Q: What does B3PW91 give for Al2B4N5P (R3)?
A: The computed Eg (direct) is 5.212 eV.

Task: estimate the r²SCAN result for Cd₂AsI (I-42d, no. 122) (under 1 GPa).
Answer: computed Eg (direct) 1.171 eV

Q: What does B1WC give for InGa3P3As (Amm2) (-1% uniaxial strain along [001])?
A: The computed Eg (direct) is 1.799 eV.

Q: What does PBEsol+D3 give for C2H3AgClN (P21/m)?
A: The computed Eg (direct) is 2.938 eV.

Task: estimate the HSE result for Mg₃CdO₄ (Cmmm, no. 65) (under 10 GPa).
Answer: computed Eg (direct) 4.479 eV

Task: estimate the M05-2X result for orthorhombic AgCNS (ε_biax = -3% in the (001) plane, all other strains zero).
Answer: computed Eg (direct) 6.095 eV

Q: What does DD-PBE0 give for MgNbVO₂F₈ (Cm, no. 8) (uniaxially strained by +1.2% along [100])?
A: The computed Eg (direct) is 7.633 eV.

Task: estimate the r²SCAN result for Be₂PN₃ (Cmc2₁, no. 36) (under 10 GPa).
Answer: computed Eg (direct) 5.668 eV

Task: estimate the LDA result for BaIn₂P₂ (P6₃/mmc, no. 194) (remark: doubtful: the gap is so narrow that the bands may be crossed or inverted).
Answer: computed Eg (direct) 0.090 eV

Q: What does HSE give for BaMoO₄ (I4₁/a, no. 88) (with the lattice vectors of PbMoO₄)?
A: The computed Eg (direct) is 5.596 eV.
As measured, unstrained BaMoO4 (I41/a) has a band gap of 4.43 eV (Urbach fit of absorption edge).

Task: estimate the B3LYP result for ScGa3Al2N6 (P-4m2).
Answer: computed Eg (direct) 4.232 eV

Task: estimate the r2SCANh result for Hg₂Mg₄SeTe₅ (P3m1, no. 156) (uniaxially strained by +0.8% along [11-20]).
Answer: computed Eg (direct) 0.732 eV

Task: estimate the HSE result for chalcostibite CuSbS₂ (uniaxially strained by -0.8% along [010]).
Answer: computed Eg (direct) 1.772 eV, E_strain 0.351 meV per atom and uniaxial stress σ (positive in tension) -0.674 GPa
In the lab, unstrained CuSbS2 (Pnma) shows a smallest direct gap of 1.6 eV (300 K, optical absorption).

Task: estimate the PBE0-1/3 result for Cu2SiS3 (Cmc21) (-1% biaxial strain in the (001) plane).
Answer: computed Eg (direct) 4.076 eV, E_strain 1.794 meV per atom and mean in-plane stress (negative in compression) -1.621 GPa
Measurements on unstrained Cu2SiS3 (Cc) find a band gap of 2.56 eV (powder).

Q: What does SCAN0 give for ScAlO₃ (P2₁/m, no. 11) (ε_biax = -1.5% in the (100) plane)?
A: The computed Eg (direct) is 8.099 eV.

Task: estimate the HSE result for Na₂InGaS₄ (I-4, no. 82).
Answer: computed Eg (direct) 3.366 eV